Computed values

SrCaScReO6 (space group F-43m), (1,1) superlattice | SevenNet-l3i5 (machine-learned potential) | max. Γ phonon freq. (computed cell): 810.7 1/cm
Cu4O2SeS (space group P2), 1 + 1 superlattice | MACE-MPA-0 (machine-learned potential) (remark: doubtful) | E_form: -0.4 eV per atom
platinum(IV) sulfide, 2D sheet, 180°-twisted bilayer, S-on-S stacking | rev-vdW-DF2 | bilayer E_bind per unit area: 0.197 J m⁻²
Ti2Te2P, 2D sheet, parallel-stacked bilayer, Te on top of P | rev-vdW-DF2 | work function Φ: 5.1 eV
alpha-Ti (space group P63/mmc) | AM05 | direction-averaged ωp: 3.969 eV | free-carrier plasma energy in the ab plane: 3.946 eV | ħω_p,c: 4.015 eV | directionally averaged resistivity–mean free path product: 11.34 10⁻¹⁶ Ω m² | product of resistivity and electron mean free path in the ab plane: 12.27 10⁻¹⁶ Ω m² | c-axis resistivity–mean free path product: 9.843 10⁻¹⁶ Ω m² [measured: plasma energy = 2.52 eV (Drude fit by eye to infrared optical constants)]
ordered W0.5Mo0.5N (space group P63/mmc) | DFT-PBEsol | E_form: -0.6 eV per atom
FeNi2 (space group P-6m2) | DFT-PBE | E_form: 0.0 eV per atom
L10 PtFe (space group P4/mmm) | MS2 | average DOS within approximately ±0.4 eV of the Fermi level: 0.610 states/eV per atom | spin polarization ratio near the Fermi energy: -37.07 % | maximum site-projected spin moment: 3.042 μB [measured: ordered moment = 2.8 μB (for Fe, by neutron diffraction, on a bulk sample)]
BiSbSe2Te, 2D sheet, 180°-twisted bilayer, Se-on-Te stacking | r2SCAN+D3(BJ) (remark: doubtful: it includes the strain energy of another functional's geometry) | bilayer E_bind per unit area: 0.298 J m⁻²
WSeTe, sheet, two layers, turned 180°, Se over W | DFT (LDA) | calculated VBM–CBM gap: 0.7 eV
Cu3RhN (space group Pm-3m) | BLYP (remark: doubtful) | average DOS within approximately ±0.4 eV of the Fermi level: 0.706 states/eV per atom | spin polarization ratio near the Fermi energy: -17.39 %
molybdenum diselenide, 2D sheet, 180°-twisted bilayer, Se-on-Mo stacking | DFT (LDA) | bilayer E_bind per unit area: 0.225 J m⁻²